First-principles data

crystal; space group; experiment; method; result
potassium tetrasilicate(011) slab; P-1, No. 2; -; r²SCAN; surface energy σ 0.4 J m-2
VCu7Y24O48; P1, No. 1; -; r2SCAN+U; "modulus of rigidity (G) 68 GPa; Young's modulus (Y) 177 GPa"
Nb5Te2; I4/mmm, No. 139; -; r2SCAN+rVV10; "elongation of the Wulff polyhedron 1; degree of flatness of the equilibrium particle shape 4.95; surface area fraction of the dominant form on the equilibrium crystal shape 69 %; mean specific surface energy of the Wulff polyhedron 0.57 J m-2; formation energy at a particle size of 5 nm -0.136 eV atom⁻¹; sphericity of the equilibrium crystal shape 0.62"
AsSe2; C2, No. 5; -; r2SCAN+D4; low-frequency dielectric constant 13
strontium tetraborate; Pmn2_1, No. 31; optical gap 10.33 eV (orthorhombic Pmn21, optical absorption edge); HSE06; "calculated minimum direct band gap 9.59 eV; calculated energy gap including spin-orbit interaction 9.22 eV"
Sc2CoIr5B2; P4/mbm; -; r²SCAN; "crystal density 14.24 g/cm3; decomposition energy ΔE_d (compound minus competing phases) 17 meV/atom; cohesive energy per atom 6.83 eV atom⁻¹; electronic density of states at the Fermi level N(E_F) 0.26 per eV per atom"
AlSc3N; Pm-3m, No. 221; -; r2SCAN+rVV10; "crystal density 3.44 g/cm3; decomposition energy ΔE_d (compound minus competing phases) -80 meV/atom; cohesive energy per atom 5.46 eV atom⁻¹; electronic density of states at the Fermi level N(E_F) 0.48 per eV per atom"
Mn5SiB2; I4/mcm, No. 140; -; r2SCAN+rVV10; "crystal density 6.71 g/cm3; decomposition energy ΔE_d (compound minus competing phases) 28 meV/atom; cohesive energy per atom 4.72 eV atom⁻¹; electronic density of states at the Fermi level N(E_F) 0.52 per eV per atom"